We ran DFT (PBEsol) on wurtzite BeO (under biaxial strain of -1% in the (0001) plane) and found that its mean atomic volume is 6.8 Å^3/atom. Experiment gives unstrained BeO (P63mc) a volume of 6.90 Å³/atom (diffraction).